Formula & Symmetry & System & Theory & Remark & Result & measured \\
\hline
Ru3Co2Rh3 & Pmm2 & - & BEEF-vdW & - & density of states within about 0.2 eV of the Fermi level 1.324 states/eV per atom; spin polarisation near the Fermi level 5.38 %; largest spin moment on one atom 1.539 μB & - \\
SnGe$_2$SSe$_5$ & No. 8 & (001) biaxial strain, ε$_∥$ = +2.4%, ε$_⊥$ = 0 & PET-OMat-S+D3(BJ) (machine-learned potential) & - & energy relative to the unstrained cell 11.64 meV/atom; mean in-plane stress, positive in tension 3.195 GPa & - \\
PtNbS$_2$Se$_2$ & No. 6 & at 4 GPa & r2SCAN+D3(BJ) & - & volume 18.8 Å³/atom & - \\
Al$_3$Np & No. 221 & [110] axis strained uniaxially by +1.5% & r2SCAN & not the ground state; without LO-TO splitting & top optical phonon 276 cm-1 & - \\
Pt2GeSi & Pmma & - & PBEsol & - & density of states within about 0.2 eV of the Fermi level 0.169 states/eV per atom & - \\
Zr3Pb3C4Ge2 & Pmm2 & - & PET-OMAD-S (machine-learned potential) & - & energy of formation 0.72 eV/atom & - \\
Cr$_2$Ca$_3$O$_7$ & No. 139 & - & PBEsol & not the ground state & density of states within about 0.4 eV of the Fermi level 0.420 states/eV per atom; spin polarisation near the Fermi level 82.76 %; shear modulus (Hill average) 83.54 GPa; Young's modulus (Hill average) 215.7 GPa; elastic constant C11 269.3 GPa; elastic constant C12 147.7 GPa & - \\
Ba3Mo2O9 & R-3m & - & PBEsol & - & energy of formation -2.68 eV/atom & - \\
ordered Sn$_{1.5}$Si$_{1.5}$N$_4$ & No. 5 & - & PET-OMat-S+D3(BJ) (machine-learned potential) & - & volume 12.2 Å³/atom & - \\
Zn$_4$CoMn & No. 71 & - & r2SCAN & - & density 7.837 g/cm³; mean distance to the nearest neighbour 2.477 Å; lattice constant a 4.209 Å; lattice constant b 5.245 Å; lattice constant c 7.206 Å; mean distance from the Co site to its 14 nearest neighbours 2.729 Å & - \\
PdHfSi & No. 62 & under biaxial strain of -3% in the (001) plane & r2SCAN & - & lattice constant a 6.366 Å; lattice constant b 3.754 Å; lattice constant c 7.734 Å; density 11.25 g/cm³; mean distance to the nearest neighbour 2.530 Å; shortest distance from Pd to its first shell of neighbours 2.462 Å & PdHfSi (Pnma): a = 6.57, b = 3.874, c = 7.565 Å (diffraction, on the paper's own axes) \\
Nb$_2$GaScO$_8$ & No. 2 & under biaxial strain of +1.5% in the (010) plane & HSE06 & - & calculated smallest direct gap 4.819 eV & - \\
NiPt$_2$Zr$_3$Ge$_3$ & No. 156 & (11$\bar{2}$0) biaxial strain, ε$_∥$ = +1%, ε$_⊥$ = 0 & DSH+SOC & - & calculated band gap 0.80 eV & - \\
SnF$_2$O$_3$S$_2$ & No. 152 & - & SevenNet-0 (machine-learned potential) & doubtful: it includes the strain energy of another functional's geometry & energy of formation -1.15 eV/atom & - \\
Sr2CuPAs & Cmc21 & - & SevenNet-0 (machine-learned potential) & - & bulk modulus 41 GPa & - \\
AlB2-type NbB$_2$ & - & - & HSE06 & - & volume 9.1 Å³/atom & - \\